| compound | space group | case | functional | remark | result | lab value |
|---|---|---|---|---|---|---|
| SnInAu2Ba | I-4m2, no. 119 | - | r2SCAN meta-GGA | - | N(E) within ~0.2 eV of E_F 0.446 states/eV per atom | - |
| ZnBeTe2(11-20) slab | P3m1, no. 156 | 4.1 Å thick film | HSE06 hybrid DFT | - | IP 6.33 eV | - |
| AlGa2AsSe3 | Cm, no. 8 | substitutional mercury on the aluminum site (HgAl), substitution level 1/6 | r2SCAN meta-GGA | doubtful | net spin magnetic moment per cell 0.000 Bohr magnetons | - |
| ZnCdSSe | Pmn21, no. 31 | - | r2SCAN meta-GGA | - | calculated band gap E_g 1.71 eV | Cd0.5Zn0.5S0.5Se0.5 (wurtzite, P63mc): band gap 2.45 eV (film, 300 K, optical transmission) |
| Na2RbCsS2 | P4mm, no. 99 | neutral sulfur monovacancy (VS) (site 1 of 2), 48-atom simulation cell, with respect to the elemental phases | N12 | doubtful: it includes the strain energy of another functional's geometry | formation energy 3.71 eV | - |
| Ta2Ni2GeSi | Pmc21 | - | HSE06 hybrid DFT | doubtful: it includes the strain energy of another functional's geometry | ΔE_f -0.63 eV atom⁻¹ | - |
| In2S2Te | I41md, no. 109 | substitutional arsenic on the sulfur site (AsS), substitution level 1/12 | DFT (PBEsol) | - | calculated maximum bandgap in the neighbourhood of the Fermi energy 1.277 eV; calculated HOMO-LUMO energy gap ΔE_HL 0.000 eV | - |
| ZnLiFrPo2(100) slab | I-4m2, no. 119 | 9.1 Å thick film | r2SCAN meta-GGA | - | surface energy 0.27 J/m² | - |
| InAl2As2Sb | I-4m2 | (100) surface, 6.3 Å film | r2SCAN meta-GGA | - | IP 5.11 eV | - |
| Ba2OHI | - | film, in (100) orientation,, slab thickness of about 12 Å, surface indexed in the ordered cell | r2SCAN meta-GGA | - | E_vac − E_CBM 1.10 eV | - |
| Pd4Fe | I4/m, no. 87 | - | DFT-LDA | - | total magnetic moment per atom 0.88 μ_B/atom | - |
| LaCoIn5 | P4/mmm | Pd substituting for Co, 1 in 4 | r2SCAN meta-GGA | - | substitution energy -1.66 eV | - |
| GaRh2Mn(110) slab | Fm-3m, no. 225 | 4.2 Å thick film | PET-OMat-S (machine-learned potential) | - | surface energy 1.77 J/m² | - |
| HgCdTe2 | P21/c, no. 14 | neutral cadmium monovacancy (VCd), 32-atom simulation cell, with respect to the elemental phases | r²SCAN+D3(BJ) | - | formation energy 2.38 eV | - |
| In3AuPd5 | P63/mcm, no. 193 | - | r2SCAN meta-GGA | - | N(E) within ~0.4 eV of E_F 0.337 states/eV per atom | - |
| Ca3Ni8In | R3m | Mn substituting for Ni (site 3 of 4), 12.5% Mn | PBEsol+DMFT | - | long-time d-shell moment in the paramagnet (maximum over sites) 3.321 Bohr magnetons; largest instantaneous d-shell magnetic moment 3.494 Bohr magnetons | - |
| Hg2Zn5Te7 | I-4m2 | neutral Zn vacancy (site 1 of 3), 28-atom cell, from the pure elements | PET-MAD-S 1.6 (machine-learned potential) | - | formation energy 2.45 eV | - |
| Ta5W2CN6 | P3m1 | - | MACE-MPA-0 (machine-learned potential) | - | elastic tensor component C44 89.74 GPa; isotropic Poisson ratio (VRH) 0.338 | - |
| Co3ScB2 | P6/mmm, no. 191 | substitutional tantalum on the scandium site (TaSc), substitution level 1/6 | DFT (PBEsol) | - | substitution energy 0.69 eV | - |
| Ti4Ru5Al | P4/mmm | (101) surface, 6.0 Å film | vdW-DF3-opt1 | - | electron work function 3.86 eV | - |
| NaIrS2 | P-3m1 | - | DFT-LDA | - | calculated E_g^dir 1.165 eV | - |
| CuKF3 | Pm-3m, no. 221 | - | r²SCAN+D4 | - | N(E) within ~0.4 eV of E_F 0.341 states/eV per atom | - |
| TiIrZnGa | F-43m | - | HISS+SOC | - | calculated band gap E_g 0.75 eV | - |
| Mn4GaGe | Cmcm | - | optPBE-vdW | - | total magnetic moment per atom 1.88 μ_B/atom | - |